Within GGA-PBEsol, hexagonal calcium beryllium germanide (CaBeGe) (P63/mmc) is found to have a highest zone-centre line's slope with pressure of 9.13 cm⁻¹ per GPa, a highest zone-centre line's Grüneisen parameter of 1.20, a highest Raman-active line's slope with pressure of 9.13 cm⁻¹ per GPa, a least Grüneisen parameter of a zone-centre line above 50 cm⁻¹ of 0.40, a bulk modulus under hydrostatic pressure of 61 GPa and a highest vibration at Γ, without the longitudinal shift of 465 cm⁻¹.

tetragonal tungsten silicide (W5Si3) (I4/mcm) was studied in r²SCAN, where its highest zone-centre line's slope with pressure equals 3.25 cm⁻¹ per GPa, its highest zone-centre line's Grüneisen parameter equals 1.79, its highest Raman-active line's slope with pressure equals 3.25 cm⁻¹ per GPa, its least Grüneisen parameter of a zone-centre line above 50 cm⁻¹ equals 0.55, its bulk modulus under hydrostatic pressure equals 270 GPa and its highest vibration at Γ, without the longitudinal shift equals 490 cm⁻¹.

hexagonal lutetium tantalum nitride (Lu2Ta3N4) (P63/mmc) was studied in r²SCAN, where its highest zone-centre line's slope with pressure equals 3.44 cm⁻¹ per GPa, its highest zone-centre line's Grüneisen parameter equals 1.39, its highest Raman-active line's slope with pressure equals 3.44 cm⁻¹ per GPa, its least Grüneisen parameter of a zone-centre line above 50 cm⁻¹ equals 1.20, its bulk modulus under hydrostatic pressure equals 265 GPa and its highest vibration at Γ, without the longitudinal shift equals 657 cm⁻¹.

Within r²SCAN, tetragonal cobalt nickel silicide (CoNiSi4) (P4/mmm) is found to have a highest zone-centre line's slope with pressure of 3.99 cm⁻¹ per GPa, a highest zone-centre line's Grüneisen parameter of 1.71, a highest Raman-active line's slope with pressure of 3.99 cm⁻¹ per GPa, a least Grüneisen parameter of a zone-centre line above 50 cm⁻¹ of 1.46, a bulk modulus under hydrostatic pressure of 188 GPa and a highest vibration at Γ, without the longitudinal shift of 438 cm⁻¹.

hexagonal sodium tungsten telluride (NaW3Te3) (P63/m) was studied in r²SCAN+rVV10, where its highest zone-centre line's slope with pressure equals 0.15 cm⁻¹ per GPa, its highest zone-centre line's Grüneisen parameter equals 0.02, its highest Raman-active line's slope with pressure equals 0.15 cm⁻¹ per GPa, its least Grüneisen parameter of a zone-centre line above 50 cm⁻¹ equals 0.02, its bulk modulus under hydrostatic pressure equals 33 GPa and its highest vibration at Γ, without the longitudinal shift equals 227 cm⁻¹.

cubic Ti-Pt-Sn compound TiPt6Sn (Fm-3m) was studied in r²SCAN, where its highest zone-centre line's slope with pressure equals 2.10 cm⁻¹ per GPa, its highest zone-centre line's Grüneisen parameter equals 2.59, its least Grüneisen parameter of a zone-centre line above 50 cm⁻¹ equals 2.03, its bulk modulus under hydrostatic pressure equals 239 GPa and its highest vibration at Γ, without the longitudinal shift equals 194 cm⁻¹.

Within r²SCAN, orthorhombic rhodium beryllium silicide (Rh4BeSi2) (Pnma) is found to have a highest zone-centre line's slope with pressure of 3.34 cm⁻¹ per GPa, a highest zone-centre line's Grüneisen parameter of 1.73, a highest Raman-active line's slope with pressure of 3.34 cm⁻¹ per GPa, a least Grüneisen parameter of a zone-centre line above 50 cm⁻¹ of 1.33, a bulk modulus under hydrostatic pressure of 234 GPa and a highest vibration at Γ, without the longitudinal shift of 452 cm⁻¹.

monoclinic Tc-Ga-Sn compound TcGa2Sn (P21/c) was studied in r²SCAN+rVV10, where its highest zone-centre line's slope with pressure equals 4.51 cm⁻¹ per GPa, its highest zone-centre line's Grüneisen parameter equals 1.75, its highest Raman-active line's slope with pressure equals 4.89 cm⁻¹ per GPa, its least Grüneisen parameter of a zone-centre line above 50 cm⁻¹ equals -0.77, its bulk modulus under hydrostatic pressure equals 115 GPa and its highest vibration at Γ, without the longitudinal shift equals 297 cm⁻¹.

Within r²SCAN, cubic aluminum nitride (AlN) (F-43m) is found to have a highest zone-centre line's slope with pressure of 4.51 cm⁻¹ per GPa, a highest zone-centre line's Grüneisen parameter of 1.43, a highest Raman-active line's slope with pressure of 4.51 cm⁻¹ per GPa, a least Grüneisen parameter of a zone-centre line above 50 cm⁻¹ of 1.43, a bulk modulus under hydrostatic pressure of 210 GPa and a highest vibration at Γ, without the longitudinal shift of 663 cm⁻¹. In the lab, AlN (F-43m) shows a highest zone-centre phonon of 646 cm⁻¹ (film, infrared spectroscopic ellipsometry).

monoclinic Ca4Tm9H4O8F15 (P21/m) was studied in r²SCAN, where its highest zone-centre line's slope with pressure equals 41.06 cm⁻¹ per GPa, its highest zone-centre line's Grüneisen parameter equals 2.78, its slope with pressure of the highest Raman-active line equals 44.71 cm⁻¹ per GPa, its least Grüneisen parameter of a zone-centre line above 50 cm⁻¹ equals -2.86, its bulk modulus under hydrostatic pressure equals 115 GPa and its highest vibration at Γ, without the longitudinal shift equals 1693 cm⁻¹.

Within r²SCAN, trigonal Ca3Tm12H4O12F14 (P-3m1) is found to have a highest zone-centre line's slope with pressure of 28.55 cm⁻¹ per GPa, a highest zone-centre line's Grüneisen parameter of 3.08, a slope with pressure of the highest Raman-active line of 28.55 cm⁻¹ per GPa, a least Grüneisen parameter of a zone-centre line above 50 cm⁻¹ of 0.46, a bulk modulus under hydrostatic pressure of 112 GPa and a highest vibration at Γ, without the longitudinal shift of 1043 cm⁻¹.

Within r²SCAN, Ba3Y4O9 (R3) is found to have a highest zone-centre line's slope with pressure of 7.85 cm⁻¹ per GPa, a highest zone-centre line's Grüneisen parameter of 1.34, a slope with pressure of the highest Raman-active line of 7.85 cm⁻¹ per GPa, a least Grüneisen parameter of a zone-centre line above 50 cm⁻¹ of 0.52, a bulk modulus under hydrostatic pressure of 112 GPa and a highest vibration at Γ, without the longitudinal shift of 656 cm⁻¹.